Simulation summary

| Formula | Space group | Case | Functional | Remark | Result | expt. |
|---|---|---|---|---|---|---|
| CuNiVO$_4$ | Imma | (001) facet | r2SCAN+U | - | energy change upon H$_2$O adsorption on a metal or metalloid ion -1.05 eV; energy change upon CO adsorption on a metal or metalloid ion -1.20 eV; E$_{ads}$(CO) − E$_{ads}$(H$_2$O) on a metal or metalloid ion -0.15 eV | - |
| MgSi$_2$B$_{12}$ | Pbam | - | HSEsol | - | theoretical electronic band gap 2.5 eV | - |
| Sc$_6$V$_{24}$C$_{25}$ | P1 | - | r²SCAN | - | compression modulus 218 GPa | - |
| sodium arsenide | Fm$\bar{3}$m | (100) facet | r2SCAN+rVV10 | - | surface formation energy 0.5 J/m² | - |
| Mn3Al2Si4 | C2 | - | r²SCAN | - | maximum on-site magnetic moment 1.07 μ_B; spontaneous magnetization 0.00 T | - |
| ScHf$_2$N$_2$ | Immm | - | r²SCAN | - | shear modulus of elasticity 113 GPa; modulus of elasticity 281 GPa | - |
| CeThO4 | P4/mmm | (101) surface | PBEsol | - | E$_{vac}$ − E$_{VBM}$ 6.0 eV | - |
| Ni$_5$Ge$_3$ | C2/c | - | r²SCAN | - | net magnetic moment μ 0.0 μ_B/atom | - |
| Al$_4$GeSiTe$_2$ | I$\bar{4}$2m | (001) facet | r2SCAN+rVV10 | - | surface formation energy 0.9 J/m² | - |
| monoclinic V4Ta2CsSb6 | C2/m | - | r2SCAN+rVV10 | - | cell volume per atom 24 A^3/atom | - |
| ferroelectric lithium tantalate | R3c | - | r2SCAN+rVV10 | - | cell volume per atom 10 A^3/atom | volume = 10.57 Å³/atom (293 K, diffraction) |
| Sr4CuO6 | C2/c | - | r²SCAN | - | cell volume per atom 15 A^3/atom | - |
| Sr$_7$LaMn$_8$Se$_8$O$_{48}$ | P1 | - | r2SCAN+U | the magnetic order is undecided | maximum on-site magnetic moment 3.30 μ_B | - |
| MgScReN$_4$ | Imma | start: r²SCAN | G₀W₀@r2SCAN | - | lowest direct E$_g$^QP (G0W0 from r2SCAN) 2.92 eV; E$_g$,dir − E$_g$ (G0W0 on r2SCAN) 0.09 eV | - |
| chalcopyrite ZnGeAs2 | I-42d | - | HSE06 | - | theoretical electronic band gap 1.0 eV | band gap = 1.15 eV |
| PdPt$_{17}$S$_{36}$ | P2/m | - | HSE06+D3 | - | density 8.24 g/cm^3; energy relative to the most stable decomposition products 8 meV/atom | - |
| chromium diboride | Pbam | - | r²SCAN | - | ΔE$_f$ -0.1 eV per atom | CrB2 (P6/mmm): formation enthalpy = -125.4 kJ/mol (298 K) |
| CaTa$_6$O$_{16}$ | Pm | - | r²SCAN | - | density 8.49 g/cm^3; cohesive energy 7.27 eV per atom | - |
| CaLa2S4 | I-42d | - | HSE06 | - | theoretical min. direct gap 3.10 eV; theoretical fundamental gap including spin–orbit effects 3.03 eV | CaLa2S4 (Th3P4 type, I-43d): band gap = 2.7 eV (powder) |
| PtIn | P6$_3$/mmc | - | r²SCAN | - | shear modulus of elasticity 33 GPa; modulus of elasticity 91 GPa | - |
| Ca$_2$Cu$_6$FePt$_7$O$_{24}$ | P$\bar{1}$ | - | r2SCAN+U | the magnetic order is undecided | net magnetic moment μ 0.0 μ_B/atom | - |
| Li$_3$CuAl$_2$O$_4$F$_2$ | R$\bar{3}$m | - | r²SCAN | - | ΔE$_f$ -2.8 eV per atom | - |
| Nb6BiTe | P4/nmm | interstitial H | r²SCAN | - | change in total magnetic moment of the cell on adding one H atom 0.00 μ_B | - |
| In$_2$AsSe | P4/mmm | - | r²SCAN | - | density 6.71 g/cm^3; energy relative to the most stable decomposition products 122 meV/atom; cohesive energy 2.96 eV per atom; density of states at the Fermi level 0.22 per eV per atom | - |